When In4NPAs2 (P-4m2, No. 115) is calculated with GFN1-xTB (tight binding) (remark: without LO-TO splitting), the ω_max(Γ) is 370 cm⁻¹.
We ran HSE06 on PtTe5 (Cmmm, No. 65) and found that its calculated E_g is 0.00 eV.
We ran optB88-vdW on fluorite-type PtSn2 (Fm-3m) (-0.75% biaxial strain in the (111) plane) and found that its V/N is 23.3 Å3/atom. When unstrained PtSn2 (Fm-3m) is measured, the volume is 22.25 Å³/atom (diffraction).
We ran SCAN+rVV10 on Pd2RhFe (P4/mmm, No. 123) (spins up-up-down) and found that its calculated E_g is 0.00 eV.
We ran r2SCAN on LaNi2Ge (Cmcm) and found that its unit-cell edge length a is 4.082 Å, its unit-cell parameter b is 17.35 Å, its unit-cell parameter c is 4.042 Å, its mass density is 7.634 g cm⁻³, its average nearest-neighbor distance ⟨d_NN⟩ is 2.553 Å and its d_min(Ge–first shell) is 2.362 Å.
When ZnTe (zinc telluride) (P4_2/mnm, No. 136) is calculated with r²SCAN+D3(BJ), the V/N is 29.6 Å3/atom. As measured, ZnTe (F-43m) has a volume of 28.08 Å³/atom (diffraction).
When PdMoNb6 (Cmmm, No. 65) (at 3 GPa) is calculated with r2SCAN, the distance from niobium to the furthest atom in its first coordination sphere is 3.340 Å and the volume change is -1.482 %.
We ran GW (G0W0 from PBEsol) on AgCuP2O4 (P1, No. 1) and found that its calculated E_g (direct) is 4.382 eV.
When RuAl3 (P63/mmc) is calculated with SevenNet-l3i5 (machine-learned potential), the elastic stiffness constant C44 is 16.00 GPa, the Poisson's ratio ν_H in the Hill approximation is 0.420, the v_L (polycrystal) is 5.775 km/s, the isotropic aggregate V_S is 2.139 km/s and the Debye temperature Θ_D from the average sound velocity is 290.2 K.
We ran PBEsol on PtZnLa2O6 (P2_1/c, No. 14) and found that its V/N is 12.5 Å3/atom.
We ran LDA+SOC on Cu5CoPt4 (C2/m, No. 12) and found that its calculated E_g is 0.00 eV.
We ran GAM on In2GaFe5 (P4/mmm, No. 123) and found that its density of electronic states g(E) within roughly 0.4 eV on either side of the Fermi level is 0.865 states/eV per atom, its electron spin polarization in an energy window around E_F is -68.58 % and its largest on-site spin moment is 2.975 Bohr magnetons.